Computed values

Compound, Space group, Case, Theory, Result, expt.
Na6AsPSe8, "P-4, #81", biaxially strained by +0.75% in the (001) plane, HSE06@PBE, calculated smallest direct gap 1.523 eV, -
ordered Hf0.75Zr0.25Se2, "P-1, #2", -, rev-vdW-DF2, harmonic mean of the directional hole effective masses 0.290 m0, -
perovskite potassium nickel trifluoride, -, -, PBE, volume per atom 13.3 Å³/atom, -
tantalum tungsten nitride TaWN2, "Pmm2, #25", biaxially strained by +1% in the (010) plane, PBEsol, average DOS within approximately ±0.2 eV of the Fermi level 0.395 states/eV per atom; mean carrier speed at the Fermi energy 5.085 10⁵ m/s; strain energy 5.293 meV per atom; ⟨σ∥⟩ (tension positive) 8.205 GPa, -
tantalum, "Im-3m, #229", -, PBEsol, incompressibility 208 GPa, "bulk modulus 196.1 GPa (300 K, from single-crystal elastic constants)"
Au-Bi compound Au5Bi, "R32, #155", "uniaxial [1-100] strain of +1.6%, laterally clamped", PBE, average DOS within approximately ±0.2 eV of the Fermi level 0.260 states/eV per atom; strain energy 1.390 meV per atom; uniaxial tensile stress (negative in compression) 1.377 GPa, -
T2-MgAl2C2, -, biaxially strained by -2.4% in the (11-20) plane, GW (G₀W₀@PBE), calculated bandgap 2.26 eV, -
Cd3SSe2, "R3, #146", biaxially strained by +3% in the (0001) plane, PBEsol, volume per atom 27.9 Å³/atom, -
HfSnO4, Cmmm, -0.5% uniaxial strain along [001], PBE, volume per atom 12.7 Å³/atom, -
Li6O2ClBr, "P4/mmm, #123", biaxially strained by -2% in the (001) plane, r2SCAN, strain perpendicular to the (001) plane 1.491 %, -
Be3ZnO3Se, "Pm, #6", "uniaxial [100] strain of +1.5%, laterally clamped", HSE06@PBE, calculated smallest direct gap 1.152 eV, -
cubic AlLaO3, "Pm-3m, #221", +1% axial strain in the [110] direction, PBE0@PBE, calculated bandgap 5.73 eV, "unstrained AlLaO3 (R-3c): band gap 5.6 eV (single crystal, optical measurement)"
ordered Mg0.75Zn0.25O, "R-3m, #166", -, HSE06+D3(BJ), calculated bandgap 5.14 eV, -
δ2-molybdenum mononitride, -, biaxially strained by +1.5% in the (0001) plane, PBE, cell length a 2.901 Å; lattice constant c 5.649 Å; density ρ 8.870 g/cm³; average nearest-neighbour interatomic distance 2.191 Å; smallest first-neighbour distance of molybdenum 2.191 Å; first-shell Mo bond distance (max.) 2.191 Å, unstrained MoN (hexagonal): density 9.2 g/cm³ (298 K)
boron arsenide, -, 2D slab, HSE06, electron affinity χ 4.01 eV, -
ordered Zr0.5Hf0.5O2, "P-4m2, #115", -, PBEsol, formation energy -3.56 eV/atom, -
cobalt monogermanide, "Pnma, #62", -, PBEsol, volume per atom 12.7 Å³/atom, -
ordered Al0.5In0.5, "Fd-3m, #227", -, PET-OMAD-S (machine-learned potential), energy relative to the P4/mmm ordering 8.572 meV per atom, -
full-Heusler Co2MnGa, -, -, PBEsol, magnetization M 1.02 μ_B/atom, "saturation moment per atom 1.012 μB (L21 full Heusler (Cu2MnAl type), magnetometry)"
Ni8As6BiSb, "Fmm2, #42", +1.5% axial strain in the [001] direction, SevenNet-l3i5 (machine-learned potential), strain energy 0.735 meV per atom; uniaxial tensile stress (negative in compression) 1.005 GPa, -
zirconium molybdenum nitride ZrMoN2, "P-3m1, #164", +2% axial strain in the [1-100] direction, PBE, cell length a 3.013 Å; lattice constant c 5.824 Å; density ρ 7.903 g/cm³; average nearest-neighbour interatomic distance 2.236 Å; smallest first-neighbour distance of zirconium 2.306 Å; first-shell Zr bond distance (max.) 2.314 Å, -
carbon dioxide, "P6_222, #180", -, MACE-MPA-0 (machine-learned potential), volume per atom 8.6 Å³/atom, "CO2 (Pa-3): volume 14.82 Å³/atom (150 K, diffraction)"
beta-tridymite silica, "P6_3/mmc, #194", -, PBEsol, cell length a 5.259 Å; lattice constant c 8.583 Å; density ρ 1.941 g/cm³; average nearest-neighbour interatomic distance 1.610 Å; smallest first-neighbour distance of silicon 1.610 Å; first-shell Si bond distance (max.) 1.610 Å, "a = 5.03, c = 8.22 Å (high tridymite, high-temperature form), density 2.2 g/cm³ (high tridymite, high-temperature form)"
Ag5PS4Cl2, "Amm2, #38", -, PBE, harmonic mean of the directional hole effective masses 1.426 m0, -
Ni-Co-Sn compound Ni5CoSn2, "Amm2, #38", pressurized to 5 GPa, PBEsol, cell length a 4.145 Å; lattice parameter b 5.174 Å; lattice constant c 9.031 Å; density ρ 10.11 g/cm³; average nearest-neighbour interatomic distance 2.500 Å; average Co-site bond length (12 nearest neighbors) 2.570 Å, -
ordered Ta0.5Nb0.5C, "P-6m2, #187", biaxially strained by -0.8% in the (0001) plane, SevenNet-l3i5 (machine-learned potential), strain energy 2.738 meV per atom; ⟨σ∥⟩ (tension positive) -4.211 GPa, -
barium ruthenium tantalum oxide Ba2RuTaO6, "Fm-3m, #225", +3% axial strain in the [001] direction, PBEsol, density ρ 8.174 g/cm³; average nearest-neighbour interatomic distance 2.166 Å; smallest first-neighbour distance of ruthenium 2.018 Å; first-shell Ru bond distance (max.) 2.106 Å; average lateral strain -0.645 %, -
ScGaAl2N4, P4mm, -3% uniaxial strain along [100], r2SCAN, calculated smallest direct gap 1.041 eV, -
indium gallium phosphide In2GaP3, "Cm, #8", -, LAK, harmonic mean of the directional hole effective masses 0.250 m0, -
Fe2CoNi, P4mm, +0.75% uniaxial strain along [100], PBEsol, volume per atom 10.8 Å³/atom, -
hexagonal WSi2, P6222, -3.6% biaxial strain in the (0001) plane, PBE, lowest optical-branch frequency at the BZ center (negative for an imaginary mode) 151.9 1/cm, -
Cd3ZnS2Se2, Pm, -1.5% uniaxial strain along [010], PBE, first-shell Se bond distance (max.) 2.668 Å; average lateral strain 0.480 %, -